Q: What does PBE give for Al2 Fe1 Ga1 in P4₂/mnm?
A: The volume per atom is 15.8 Å^3/atom.

Task: estimate the PET-OMat-S+D3(BJ) (machine-learned potential) result for Cd2 Hg1 Te3 in I4̄m2.
Answer: shear modulus (VRH average) 10.04 GPa, Hill-averaged Young's modulus 27.67 GPa, single-crystal elastic constant C11 56.06 GPa, single-crystal elastic constant C12 23.61 GPa, single-crystal elastic constant C13 34.40 GPa and single-crystal elastic constant C33 44.46 GPa

Q: What does PBE+D3 give for Mg4CaO5 in Immm?
A: The formation energy from the elements is -2.80 eV per atom.

Task: estimate the PBE result for B2 ScRu in Pm3̄m.
Answer: volume per atom 16.5 Å^3/atom
In experiments on it, the volume is 16.43 Å³/atom (diffraction).

Q: What does PBEsol give for Ga2 Li2 Sr1 in I4/mmm (+1% (001) biaxial strain)?
A: The calculated bandgap energy is 0.00 eV.

Q: What does PBEsol give for CsCl-type NbRu?
A: The lattice parameter a is 3.137 angstrom, the density is 10.43 g/cc and the average distance from each atom to its closest neighbor is 2.717 angstrom.
When it is measured, a = 3.176 Å (β austenite, B2, high-temperature phase).

Q: What does PBE give for Mo1 S1 Se3 V1 in P3m1 (+2% (0001) biaxial strain)?
A: The total magnetic moment per atom is 0.13 μ_B/atom.

Task: estimate the PBE+D3(BJ) result for NaI in Fm-3m.
Answer: effective mass of electrons 0.26 m_e

Q: What does PBE give for Hf1 O6 Sn1 Sr2 in P4/mbm (remark: without LO-TO splitting)?
A: The maximum zone-center phonon frequency (no LO-TO splitting) is 787 cm^-1.

Task: estimate the optB88-vdW result for Au1 Ge1 Lu1 in P6₃mc (+1% [0001] uniaxial strain, lateral dimensions fixed) (remark: doubtful).
Answer: electronic density of states near the Fermi level (within about 0.2 eV) 0.152 states/eV per atom

Q: What does rev-vdW-DF2 give for Sn2SeTe3 in Imm2?
A: The density is 6.051 g/cc, the average distance from each atom to its closest neighbor is 2.865 angstrom, the lattice parameter a is 4.103 angstrom, the lattice parameter b is 23.73 angstrom, the c is 7.885 angstrom and the average distance from the Sn site to its 6 nearest neighbors is 3.109 angstrom.

Task: estimate the SevenNet-0+D3(BJ) (machine-learned potential) result for AsI₃ (arsenic triiodide) in R3̄ (under an applied pressure of 2 GPa).
Answer: volume per atom 33.5 Å^3/atom
Experiment gives AsI3 (R-3) at ambient pressure a volume of 40.19 Å³/atom (diffraction).

Task: estimate the vdW-DF2 result for TaNbC2 in P-6m2.
Answer: electronic density of states near the Fermi level (within about 0.2 eV) 0.835 states/eV per atom

Q: What does PET-MAD-S 1.6 (machine-learned potential) give for Ga8 Na1 Zn1 in C2/m (remark: without LO-TO splitting)?
A: The maximum zone-center phonon frequency (no LO-TO splitting) is 246 cm^-1.

Q: What does PBEsol give for ordered Sc₀.₇₅In₀.₂₅N in Cmmm (remark: without LO-TO splitting)?
A: The maximum zone-center phonon frequency (no LO-TO splitting) is 619 cm^-1.

Q: What does PET-OMat-S (machine-learned potential) give for ZrWC2 in P-6m2 (-1% biaxial strain in the (0001) plane)?
A: The elastic strain energy is 3.854 meV per atom and the direction-averaged in-plane stress σip (positive for tension) is -5.176 GPa.